Simulation summary

Mo4GaC2As (space group P-6m2, No. 187), same cell size and shape as V4GaC2As by PBEsol → resistivity at 300 K 39 μΩ cm
barium aluminum tantalum oxide Ba2AlTaO6 (space group Fm-3m, No. 225) by HSE06 → volume 13 Å³/atom
RuRh2 intermetallic (space group P-3m1, No. 164) by rev-vdW-DF2 → density of states within about 0.2 eV of the Fermi level 1.087 states/eV per atom, mean Fermi velocity 5.428 10⁵ m/s
rock-salt InAs (space group Fm-3m, No. 225) by HSE06 (remark: without LO-TO splitting) → highest zone-center phonon 112 cm-1 [measured: InAs (zinc blende, F-43m): highest zone-centre phonon = 217.3 cm⁻¹ (300 K, Raman)]
AgNO3 (space group R-3c, No. 167) by HSE06 → calculated band gap 3.6 eV
NiTeSe (space group P3m1, No. 156) by r2SCAN → density of states within about 0.2 eV of the Fermi level 0.440 states/eV per atom, mean Fermi velocity 5.183 10⁵ m/s, Drude plasma energy (mean over directions) 4.350 eV, Drude plasma energy (in the basal plane) 4.397 eV, Drude plasma energy (along c) 4.253 eV, resistivity times mean free path, ρλ (mean over directions) 16.88 10⁻¹⁶ Ω m²
ZrPdGeSi (space group Pmn2_1, No. 31) by r2SCAN → bulk modulus 91 GPa
B2CSe (space group I-42d), on the lattice of B2CS by HSE06 → calculated smallest direct gap 1.513 eV
Sn2Ge3S2Se3 (space group R3m, No. 160) by HSE06 → volume 24 Å³/atom
AgYSSe (space group R3m, No. 160), same cell size and shape as NaYSSe by TPSS → calculated band gap 1.7 eV
SiN2 (space group Pa-3, No. 205), +2.4% (001) biaxial strain, out-of-plane dimension fixed by PBE0 → calculated band gap 7.1 eV
lithium barium silver phosphide LiBa2AgP2 (space group P-6m2, No. 187), same cell size and shape as LiBa2AgAs2 by r2SCAN → mean distance to the nearest neighbour 2.938 Å, mean distance from the P site to its 3 nearest neighbours 2.670 Å
GaAsSSe3 (space group P1, No. 1) by LDA → calculated smallest direct gap 1.131 eV
Rb4SeTe (space group R-3m) by PBEsol → shear modulus (Hill average) 6.12 GPa, Young's modulus (Hill average) 16.02 GPa, elastic constant C11 21.46 GPa, elastic constant C12 9.90 GPa, elastic constant C13 10.23 GPa
strontium hafnium oxide SrHfO3 (space group Cmcm, No. 63) by TPSSh → calculated band gap 5.0 eV [measured: SrHfO3 (cubic perovskite, Pm-3m): band gap = 6.1 eV]
Rh5Cu intermetallic (space group P4/mmm, No. 123), pressurized to 4 GPa by HSE06 → density of states within about 0.2 eV of the Fermi level 0.865 states/eV per atom
La2PtAu intermetallic (space group P4/mmm, No. 123) by TM → volume 25 Å³/atom
GeO2 (space group C2/m, No. 12) by r2SCAN0 → calculated band gap 5.9 eV [measured: GeO2 (rutile, P42/mnm): band gap = 4.68 eV]
Ga6Sb3SeS2 (space group C2/m, No. 12) by PBEsol → volume 21 Å³/atom
Ru3Ir intermetallic (space group P-6m2, No. 187) by OFR2 → density of states within about 0.2 eV of the Fermi level 0.764 states/eV per atom, mean Fermi velocity 6.043 10⁵ m/s, energy relative to the P63/mmc structure 25.70 meV/atom
hafnium tungsten silicide HfWSi (space group Fmmm, No. 69) by vdW-DF3-opt2 → calculated band gap 0.0 eV
GaAl2PAs2 (space group I-4m2) by r2SCAN (remark: doubtful: two programs disagree under PBEsol) → lowest optical phonon at the zone centre (negative if imaginary) 93.85 cm⁻¹
In3GaS4Te2 (space group P1, No. 1) by r2SCAN → formation energy -0.6 eV/atom
NaTl2NbSe4 (space group I-42m) by PBEsol → elastic Debye temperature 113.4 K
Zr4CoPd (space group P4/mmm) by PBEsol+SOC → magnetic moment 0.1 μB/atom
h-BN (space group P6_3/mmc, No. 194), uniaxially strained by +1.5% along [1-100], zero transverse strain by HSE06 → calculated band gap 5.4 eV [measured: unstrained BN (hexagonal, P63/mmc): band gap = 6.4 eV (approximate)]
Ta3Mo (space group P4/nmm) by PBEsol → density of states within about 0.2 eV of the Fermi level 1.071 states/eV per atom
Cu3Ni3Sn2 intermetallic (space group Fmmm, No. 69) by LDA → formation energy 0.0 eV/atom
Mg2PtCu intermetallic (space group P4/mmm, No. 123) by LDA → calculated band gap 0.0 eV
CdHg3SSeTe2 (space group Cm, No. 8) by vdW-DF2 → formation energy -0.1 eV/atom
cesium hafnium bromide Cs2HfBr6 (space group R-3m, No. 166) by GAM → formation energy -1.6 eV/atom [measured: Cs2HfBr6 (Fm-3m): formation enthalpy = -1793 kJ/mol (298 K)]
CuAg2C3N3SeS2 (space group Cm, No. 8) by r2SCAN+D4 → electron effective mass 0.54 m_e